When BaAu2O4 [I41/a] (+1.2% uniaxial strain along [001]) is calculated with GGA-PBEsol (remark: without LO-TO splitting), the highest-frequency Γ mode without LO–TO splitting is 611 1/cm. We ran evGW0@r²SCAN on MgCdSSe [P3m1] (+3% (0001) biaxial strain) and found that its calculated E_gap is 2.66 eV. When Hf₂Mn₃Ga [R3̄m] is calculated with PET-OMat-S (machine-learned potential), the average volume per atom is 14.6 Å³/atom. We ran vdW-DF-C09 on RbMg4P2Sb [P4/mmm] (on the lattice of RbMg4P2As) and found that its calculated lowest direct band-gap energy E_dir is 1.089 eV. When BaNi₃ [R3̄m] (+2% strain along [0001], no Poisson relaxation) is calculated with PET-OMat-S (machine-learned potential) (remark: without LO-TO splitting), the highest-frequency Γ mode without LO–TO splitting is 254 1/cm. When LaY₂NO₂ [P3̄m1] is calculated with r²SCAN, the volumetric mass density is 6.617 g/cm3, the average nearest-neighbor distance is 2.412 Å, the a is 3.455 Å, the length of lattice vector c is 8.806 Å and the Y-site bond length averaged over the 6 nearest neighbours is 2.387 Å. We ran PBEsol on HSE06 bands + SOC on silicon phosphide [P3̄m1] (-2% (0001) biaxial strain) and found that its electron mobility (directional average, 300 K) is 205.9 cm² V⁻¹ s⁻¹, its average in-plane electron mobility at 300 K (strain plane) is 187.4 cm² V⁻¹ s⁻¹, its electron mobility μe normal to the strain plane at 300 K is 243.0 cm² V⁻¹ s⁻¹, its hole mobility μh at 300 K (averaged over directions) is 147.7 cm² V⁻¹ s⁻¹, its μh (strain-plane average, 300 K) is 37.89 cm² V⁻¹ s⁻¹ and its hole mobility μh normal to the plane of strain at 300 K is 367.4 cm² V⁻¹ s⁻¹. We ran GGA-PBEsol on Sr₃BaS₄ [P4/mmm] and found that its average volume per atom is 28.0 Å³/atom. When Y₆InBiC₂ [Fm3̄m] is calculated with DFT-LDA, the average volume per atom is 22.2 Å³/atom. When Zr3PtSe8 [P-3m1] is calculated with rVV10, the average volume per atom is 25.0 Å³/atom. We ran GGA-PBEsol on Zn3Al [P-1] and found that its a is 2.904 Å, its b-axis lattice constant is 4.615 Å, its length of lattice vector c is 4.704 Å, its volumetric mass density is 6.257 g/cm3, its average nearest-neighbor distance is 2.628 Å and its average distance between Al and its 12 nearest neighbours is 2.762 Å. When lithia [Pnma] is calculated with GGA-PBEsol, the volumetric mass density is 2.171 g/cm3, the average nearest-neighbor distance is 1.946 Å, the a is 5.065 Å, the b-axis lattice constant is 3.093 Å, the length of lattice vector c is 5.835 Å and the d_min(Li–any atom) is 1.943 Å. In experiments on Li2O (Fm-3m), the density is 2010 kg/m³ (298 K, theoretical density). When Mo2W3C5 [Amm2] is calculated with MACE-MPA-0 (machine-learned potential), the polycrystalline shear modulus in the Voigt-Reuss-Hill approximation is 211.6 GPa, the E_VRH is 545.9 GPa, the VRH Poisson's ratio is 0.290, the isotropic aggregate VP is 7.422 km/s, the transverse wave speed cT in a polycrystalline solid is 4.035 km/s and the elastic Debye temperature θD is 616.6 K. When KSbS₂ [P3̄m1] is calculated with GGA-PBEsol (remark: doubtful: two programs disagree under PBEsol), the static dielectric constant ε0 is 68.4. When CaPtGaAl₂ [I4mm] is calculated with PET-OMat-S (machine-learned potential), the average volume per atom is 19.6 Å³/atom. We ran HSE on GeSiC [Imm2] (+3% uniaxial strain along [100], other dimensions held) (remark: doubtful) and found that its calculated lowest direct band-gap energy E_dir is 0.443 eV. When In₂GaN₃ [P3m1] is calculated with DFT-LDA, the average volume per atom is 13.8 Å³/atom. When LaPrPt₁₀ [Immm] is calculated with GGA-PBEsol, the formation energy from the elements is -0.70 eV/atom. When Cr3Si-type V₃Pt is calculated with HISS (remark: without LO-TO splitting), the highest-frequency Γ mode without LO–TO splitting is 309 1/cm. We ran DFT-LDA on SnGe₃SeTe₃ [R3m] and found that its average electron effective mass is 0.13 mₑ. When AgYSSe [R3m] is calculated with HSE, the volumetric mass density is 5.589 g/cm3, the average nearest-neighbor distance is 2.803 Å, the a is 4.071 Å, the length of lattice vector c is 19.12 Å and the Ag-site bond length averaged over the 6 nearest neighbours is 2.875 Å. When Nb2O5 [C2/m] (-0.8% uniaxial strain along [100]) is calculated with GGA-PBEsol, the average volume per atom is 17.6 Å³/atom. As measured, unstrained Nb2O5 (C2/m) has a volume of 14.64 Å³/atom (diffraction). We ran SevenNet-0 (machine-learned potential) on TaRu₅Si₄ [P4/mmm] (under biaxial strain of +1.5% in the (110) plane, other dimensions fixed) and found that its strain energy is 10.30 meV/atom and its average in-plane stress (tensile positive) is 7.762 GPa. We ran PET-MAD-S 1.6 (machine-learned potential) on Li₂Ga [Cmcm] (+1% strain applied along the [010] axis) and found that its strain energy is 0.187 meV/atom and its uniaxial stress (+ tensile, − compressive) is 0.361 GPa.